DFT results

CdPb4S5 (001) in I4/m, 11.7 Å film
functional: HISS
remark: doubtful: it includes the strain energy of another functional's geometry
surface energy per unit area: 0.12 J m⁻²

rock-salt BaO in Fm-3m, Si substituting for O, 3.7% Si
functional: HSE06
remark: doubtful: the cells may be in different spin or electronic states, so their differences needn't come from the stated change
calculated widest band gap in the vicinity of the Fermi level: 1.093 eV
calculated ε(lowest unoccupied) − ε(highest occupied): 1.093 eV
experiment: undoped BaO (Fm-3m): band gap 3.8 eV

AuBa2Zn3 in Fmmm, substitutional Cu impurity at the Au site, 1 in 4
functional: vdW-DF-cx
remark: doubtful: it relaxed to a cell whose proportions differ from the given one's by over 8%
ΔE_sub: 1.39 eV

ScSe2Y (11-20) in P-3m1, 9.5 Å film
functional: MS-PBEl
work function Φ: 2.64 eV

L10 CoPt in P4/mmm, Ir substituting for Pt, 12.5% Ir
functional: HSE06
DOS near E_F (about ±0.4 eV): 0.374 states/eV per atom
spin polarization around the Fermi energy: -34.08 %
net μ_spin per cell: 21.23 Bohr magnetons
largest on-site spin moment: 2.487 Bohr magnetons

copper indium disulfide in R3m, substitutional P impurity at the S site (next to 1 Cu and 3 In), 1 in 14
functional: PBEsol
ΔE_sub: 0.40 eV

Ag2La5Sb in I4/mcm, neutral N interstitial, 32-atom cell, from the pure elements
functional: MS1
remark: doubtful: it includes the strain energy of another functional's geometry
E_f: -2.72 eV

MgN2Zn2 (11-20) in P-3m1, 5.0 Å film
functional: r2SCAN+D3(BJ)
surface energy per unit area: 2.22 J m⁻²

Co7Cu in Imm2, (100) surface, 4.9 Å film
functional: MACE-MPA-0 (machine-learned potential)
surface energy per unit area: 2.41 J m⁻²

C3MoSiTi in P3m1
functional: HSE06
DOS near E_F (about ±0.4 eV): 0.169 states/eV per atom

AsMnSe4, neutral Mn vacancy in a sheet, 36-atom cell, from the pure elements
functional: r2SCAN
E_f: 4.87 eV

MgNZr3 in Cmcm
functional: r2SCAN-L
DOS near E_F (about ±0.4 eV): 0.655 states/eV per atom

CaO4Ti2 in Cmcm, substitutional Mg impurity at the Ca site, 1 in 6
functional: MS-B86bl
remark: doubtful: it includes the strain energy of another functional's geometry
ΔE_sub: 1.32 eV

Rh2Y2Zn (010) in C2/c, 10.6 Å film
functional: r2SCAN
mean NN distance: 2.615 Å
geometric slab thickness excluding atomic radii: 9.424 Å
minimum interatomic distance: 2.513 Å

GeSbTe3, substitutional P impurity at the Sb site in a sheet, 1 in 8
functional: r2SCAN+SOC
remark: doubtful: it includes the strain energy of another functional's geometry
ΔE_sub: 0.89 eV

Cu3Sn in P63/mmc, Ir substituting for Cu, 1 in 18
functional: HSE06
DOS near E_F (about ±0.4 eV): 0.246 states/eV per atom

In2NNi6 in Fm-3m
functional: r2SCAN+rVV10
ΔE_f: -0.14 eV per atom

AlMoSb, (100)-cut slab, about 9 Å thick, with Tl for the outermost Al
functional: HSE06
calculated energy band gap: 0.00 eV

GeSn (001) in Pmma, 18.5 Å film, hydrogen-capped
functional: PBEsol
DOS near E_F (about ±0.2 eV): 0.055 states/eV per atom
surface formation energy with respect to the bulk and H2 molecules: 0.774 J m⁻²

HgBiAs in P3m1
functional: r2SCAN+SOC
calculated energy band gap: 0.00 eV

CsLiPbSe2 in C2/m, (100) surface, 7.6 Å film
functional: HSE03+SOC
calculated energy band gap: 2.02 eV

YRuPdSi2 in I-4m2, Pb substituting for Si, 1 in 10
functional: r2SCAN+SOC
remark: doubtful: it includes the strain energy of another functional's geometry
ΔE_sub: 2.50 eV

Ca4Mg in I4/m, neutral Ca vacancy, 25-atom cell
functional: SG4
DOS near E_F (about ±0.4 eV): 1.157 states/eV per atom

Mo2S5Se3Ta2 in P3m1, neutral Se vacancy (site 2 of 3), 48-atom cell, from the pure elements
functional: LDA
remark: doubtful: it includes the strain energy of another functional's geometry
E_f: 3.37 eV

Al4AsInSb4 (11-20) in R3m, 4.3 Å film
functional: LDA
electron affinity χ: 3.83 eV

InMgNSc2 in P4/mmm, neutral Mg on the Sc site, 30-atom cell
functional: r2SCAN+D3(BJ)
DOS near E_F (about ±0.4 eV): 0.246 states/eV per atom

B19 PdTi, substitutional Co impurity at the Pd site, 6.25% Co
functional: r2SCAN+SOC
DOS near E_F (about ±0.4 eV): 1.060 states/eV per atom

M'-yttrium orthotantalate in P2/c
functional: sX-LDA
calculated widest band gap in the vicinity of the Fermi level: 5.355 eV
calculated ε(lowest unoccupied) − ε(highest occupied): 5.355 eV
experiment: band gap 5.1 eV (powder, absorption edge and luminescence excitation)

AgGa2PtSr (100) in P4/nmm, 6.6 Å film
functional: HSE06
remark: doubtful
DOS near E_F (about ±0.2 eV): 0.374 states/eV per atom

Y2CuAl7 in P4mm
functional: optPBE-vdW
DOS near E_F (about ±0.4 eV): 0.375 states/eV per atom

Ba3CaSe3Te in Amm2
functional: r2SCAN
calculated energy band gap: 2.16 eV

Cd2MgSe5Zn2 (11-20) in R3m, 4.1 Å film
functional: r2SCAN
surface energy per unit area: 0.33 J m⁻²